Calculated properties

With r²SCAN, we obtain for InGaS3 (space group P61, #169) (uniaxially strained by -3% along [0001]) an atomic volume of 23.6 Å³/atom.
With PBEsol+DMFT, we obtain for NbW2Co4 (space group I4mm, #107) (using the NbW2Mo4 cell parameters) a largest lasting magnetic moment of any d shell in the paramagnetic regime of 1.805 μ_B and an instantaneous d-shell moment (maximum over sites) of 1.951 μ_B.
Calculations on C7H10O5 (space group P21, #4) with PET-OMAD-S+D3(BJ) (machine-learned potential) yield an atomic volume of 8.7 Å³/atom. In experiments on it, the volume is 8.64 Å³/atom (293 K, diffraction).
Calculations on RhSnTe (space group P21/c, #14) with PET-OMat-S (machine-learned potential) yield a G_VRH of 45.49 GPa, a Young's modulus E in the Hill approximation of 117.0 GPa, a νH of 0.285, a longitudinal sound speed in the polycrystalline material of 4.251 km/s, a S-wave velocity of the polycrystalline material of 2.330 km/s and a θD^el of 271.7 K.
With HSE, we obtain for SrMg2P2O8 (space group R-3, #148) a theoretical density of 3.646 g/cm3, a nearest-neighbor distance averaged over all atoms of 1.709 Å, a unit-cell parameter a of 4.812 Å, a c lattice constant of 22.22 Å and a mean distance between the phosphorus site and the 4 closest atoms of 1.539 Å.
Calculations on Mn2CrB6 (space group P6/mmm, #191) with RPA@PBEsol (remark: doubtful: it includes the strain energy of another functional's geometry) yield an E_form of -0.25 eV atom⁻¹.
Calculations on Hf3TaC2N2 (space group R-3m, #166) with GGA-PBEsol yield an atomic volume of 11.4 Å³/atom.
With r2SCAN+D3(BJ), we obtain for Hf2Pt3S5Se5 (space group P3m1, #156) an atomic volume of 21.3 Å³/atom.